First-principles data

| formula | symmetry | system | theory | volume [Å³ per atom] | measured |
|---|---|---|---|---|---|
| TaVNbCN$_2$ | Amm2 | -3% equibiaxial strain in (010) | PET-OMat-S (machine-learned potential) | 10.6 | - |
| ordered Sc$_{0.25}$Al$_{0.75}$N | Pmm2 | - | DFT (r2SCAN) | 11.4 | - |
| NiSn | Pnma | - | DFT (LDA) | 15.8 | NiSn (P63/mmc): volume 18.18 Å³/atom (diffraction) |
| PtMg2 | Fm-3m | - | MACE-MPA-0 (machine-learned potential) | 20.4 | - |
| cubic perovskite BTO | - | - | DFT-PBE | 13.0 | volume 13.14 Å³/atom (298 K, diffraction) |
| double perovskite cesium sodium indium chloride | - | - | LAK | 29.1 | - |
| cubic zirconium monophosphide | - | - | DFT-PBEsol | 17.9 | volume 18.30 Å³/atom (diffraction) |
| Fe$_3$PdN | Pm-3m | - | SevenNet-0 (machine-learned potential) | 11.5 | - |
| GaN5O14 | I-4 | +4.5% biaxial strain in the (001) plane | MACE-MPA-0+D3(BJ) (machine-learned potential) | 14.8 | unstrained GaN5O14 (C2): volume 12.78 Å³/atom (173 K, diffraction) |
| cubic Laves phase TiCo$_2$ | - | - | DFT (LDA) | 11.4 | volume 12.55 Å³/atom (diffraction) |
| Fe3Co10Mn | P3m1 | - | DFT-PBEsol | 10.4 | - |
| hcp Co | P63/mmc | - | DFT-PBEsol | 10.3 | volume 11.08 Å³/atom (diffraction) |
| ordered InGa$_{0.5}$Al$_{0.5}$S$_3$ | R3 | at 2 gigapascals | PET-OMAD-S+D3(BJ) (machine-learned potential) | 18.6 | - |
| BePbAs$_2$ | R3m | - | PET-OMAD-S (machine-learned potential) | 23.0 | - |
| EuScMn$_4$P$_4$ | P2/m | +0.8% uniaxial strain parallel to [010] | SevenNet-0 (machine-learned potential) | 16.1 | - |
| Ca4PSbO | I4mm | - | DFT-PBEsol | 23.2 | - |
| hexagonal close-packed rhenium | - | +3% equibiaxial strain in (11-20) | PET-OMat-S (machine-learned potential) | 15.6 | unstrained Re (P63/mmc): volume 14.71 Å³/atom (diffraction) |
| KCdCO$_3$F | P-6m2 | - | PET-OMat-S (machine-learned potential) | 14.7 | volume 14.44 Å³/atom (293 K, diffraction) |
| beta-gallium(II) sulfide | - | +4.5% equibiaxial strain in (0001) | PET-OMAD-S+D3(BJ) (machine-learned potential) | 21.6 | unstrained GaS (P63/mmc): volume 21.57 Å³/atom (diffraction) |
| zinc-blende gallium nitride | F-43m | - | DFT-PBEsol | 11.4 | GaN (P63mc): volume 11.52 Å³/atom (diffraction) |
| MnFeCo$_2$ | P4mm | -1% uniaxial strain parallel to [100] | PET-OMat-S (machine-learned potential) | 10.3 | - |
| LiInO$_2$ (lithium indium oxide) | I4$_1$/amd | at 5 gigapascals | DFT-PBEsol | 10.4 | - |
| C16 Zr$_2$Ni | - | -0.8% equibiaxial strain in (001) | BLYP | 19.0 | unstrained Zr2Ni (I4/mcm): volume 18.32 Å³/atom (diffraction) |
| ordered Cd$_{0.25}$Zn$_{0.75}$S | P3m1 | - | DFT (r2SCAN) | 20.9 | - |